orthorhombic Au2 Si5 Sr2 Zn1 in Amm2, orthorhombic, uniaxial [100] strain of +0.5%
functional: HSE06
calculated electronic band gap: 0.00 eV

orthorhombic Br2 F2 Pd1 Rb2 in Pmm2, orthorhombic, using the Rb$_2$PdF$_2$Cl$_2$ cell parameters
functional: PBEsol
remark: without LO-TO splitting
highest optical phonon frequency at Γ: 430 cm^-1

rhombohedral I1 La1 Na2 O6 in R$\bar{3}$, rhombohedral, +2% (11$\bar{2}$0) biaxial strain, out-of-plane dimension fixed
functional: PBEsol
remark: without LO-TO splitting
highest optical phonon frequency at Γ: 709 cm^-1

LaNiAl3 in I-4m2
functional: PBEsol
formation enthalpy: -0.41 eV atom⁻¹

cubic Mo1 Nb1 Ta2 in Fm$\bar{3}$m, cubic, using the NbW$_2$Mo cell parameters
functional: rSCAN
electronic DOS in a window of about ±0.2 eV centered on the Fermi energy: 0.985 states/eV per atom
mean Fermi speed: 6.465 10⁵ m/s

CoPd3 in P4/mmm, -1% biaxial strain in the (001) plane
functional: r²SCAN
remark: doubtful
mean Fermi speed: 4.048 10⁵ m/s

TiTaGe in P4/nmm
functional: mBEEF
electronic DOS in a window of about ±0.2 eV centered on the Fermi energy: 0.521 states/eV per atom

orthorhombic ordered In$_{0.8}$Al$_{0.2}$Sb in Imm2, orthorhombic
functional: PET-MAD-S 1.6 (machine-learned potential)
remark: without LO-TO splitting
highest optical phonon frequency at Γ: 300 cm^-1

zinc-blende ZnSe in F$\bar{4}$3m, cubic
functional: GAM
mean atomic volume: 24.8 Å^3/atom
lab value: volume = 22.76 Å³/atom (diffraction)

B3 BeSe
functional: HSE06
calculated electronic band gap: 3.53 eV
lab value: band gap = 4.3 eV (adamantine, 300 K)

monoclinic In1 Lu2 S3 Sc6 in C2/m, monoclinic
functional: MACE-MPA-0 (machine-learned potential)
mean atomic volume: 22.2 Å^3/atom

tetragonal As2 Cd1 Sn1 in P$\bar{4}$m2, tetragonal, -1.2% biaxial strain parallel to (001)
functional: Hartree-Fock
calculated smallest direct gap: 5.369 eV
lab value: unstrained As2 Cd1 Sn1 (chalcopyrite, I-42d): band gap = 0.26 eV (298 K)

rhombohedral Al2 In3 N3 P2 in R3m, rhombohedral
functional: HSE06
calculated electronic band gap: 0.00 eV

orthorhombic ordered SnSe$_{0.5}$Te$_{0.5}$ in Pmmn, orthorhombic
functional: WC
electronic DOS in a window of about ±0.2 eV centered on the Fermi energy: 0.151 states/eV per atom

tetragonal La1 Pt1 Si1 in I4$_1$md, tetragonal, -1% biaxial strain parallel to (001)
functional: PBEsol
electronic DOS in a window of about ±0.2 eV centered on the Fermi energy: 0.638 states/eV per atom
E(ε) − E(0): 2.122 meV atom⁻¹
mean biaxial stress (tension positive): -1.546 GPa

cubic K2 O6 Ru1 Ta1 in Fm$\bar{3}$m, cubic
functional: MACE-MPA-0 (machine-learned potential)
arithmetic mean of the Voigt and Reuss shear moduli: 85.51 GPa
VRH-averaged elastic modulus E: 218.9 GPa
stiffness matrix element C11: 322.9 GPa
stiffness matrix element C12: 87.66 GPa
stiffness matrix element C44: 68.94 GPa
ν (Hill average): 0.280

monoclinic ordered In$_{0.5}$Ga$_{0.5}$N in Cm, monoclinic
functional: PBEsol
calculated electronic band gap: 0.46 eV
lab value: In0.5Ga0.5N (alloy, wurtzite, P63mc): band gap = 1.75 eV (film, 295 K, optical absorption)

tetragonal Ca1 F4 Tl2 in I4/mmm, tetragonal
functional: EV93
calculated electronic band gap: 4.38 eV

rhombohedral Ba1 In1 Ir1 Zn1 in R3m, rhombohedral
functional: BLYP
formation enthalpy: -0.43 eV atom⁻¹

tetragonal Ir1 Pb1 Rh1 Ti1 in I$\bar{4}$m2, tetragonal
functional: PBEsol
remark: without LO-TO splitting
highest optical phonon frequency at Γ: 230 cm^-1

cubic Bi4 La4 Pd3 Pt1 in P$\bar{4}$3m, cubic
functional: HSE06
incompressibility: 78 GPa

rhombohedral As1 N6 Sb1 in R3, rhombohedral, uniaxial [11$\bar{2}$0] strain of +1.5%
functional: PBEsol
mean atomic volume: 11.8 Å^3/atom

cubic Ca1 La1 Rh2 in Fm$\bar{3}$m, cubic
functional: mBEEF
formation enthalpy: -0.52 eV atom⁻¹

triclinic Br4 Cu2 I2 Te1 in P$\bar{1}$, triclinic
functional: r2SCAN+D3(BJ)
Γ-point frequency of the computational cell's topmost phonon branch: 201.7 cm^-1
formation energy referenced to the R$\bar{3}$ phases of Cu$_2$TeBr$_6$ and Cu$_2$TeI$_6$: 4.218 meV atom⁻¹

face-centered cubic Pd, +1.6% biaxial strain parallel to (110)
functional: r²SCAN
mean atomic volume: 15.2 Å^3/atom
lab value: unstrained Pd (Fm-3m): volume = 14.75 Å³/atom (diffraction)

In4CN2O in I-42m
functional: r2SCAN+D4
mean atomic volume: 15.9 Å^3/atom

tetragonal Bi3 Ga1 Mn2 in P$\bar{4}$m2, tetragonal
functional: PBEsol
electronic DOS in a window of about ±0.2 eV centered on the Fermi energy: 0.659 states/eV per atom
spin polarization near the Fermi level: -36.23 %
arithmetic mean of the Voigt and Reuss shear moduli: 27.09 GPa
VRH-averaged elastic modulus E: 70.75 GPa
stiffness matrix element C11: 79.10 GPa
stiffness matrix element C12: 46.68 GPa

AlPS4 in I-4
functional: PBEsol
hole effective mass m$_h$* harmonically averaged over directions: 0.888 mₑ
arithmetic mean of the Voigt and Reuss shear moduli: 16.39 GPa
VRH-averaged elastic modulus E: 40.19 GPa
stiffness matrix element C11: 45.98 GPa
stiffness matrix element C12: 1.11 GPa

hexagonal Al1 C2 Mo2 V1 in P6$_3$/mmc, hexagonal
functional: r²SCAN
phonon-limited basal-plane resistivity at 300 K: 24.58 μΩ·cm
c-axis electron-phonon resistivity at 300 K: 89.77 μΩ·cm
λ: 0.584
300 K electron mean free path: 3.640 nm

InGa4PSb4 in R3m
functional: optB88-vdW
electronic DOS in a window of about ±0.2 eV centered on the Fermi energy: 0.067 states/eV per atom

rhombohedral Cl3 Ge1 H4 N1 in R3, rhombohedral, at a pressure of 1 GPa
functional: rVV10
remark: doubtful: it relaxed to a cell whose proportions differ from the given one's by over 8%
lowest zone-center optical phonon frequency (negative if imaginary): 63.70 cm^-1

rhombohedral Br6 Rb3 Sc1 in R$\bar{3}$, rhombohedral
functional: r²SCAN
lowest zone-center optical phonon frequency (negative if imaginary): 33.60 cm^-1
mean high-frequency relative permittivity: 2.736
zero-frequency electronic refractive index (directional average): 1.654
Δn (n$_e$ − n$_o$): 0.017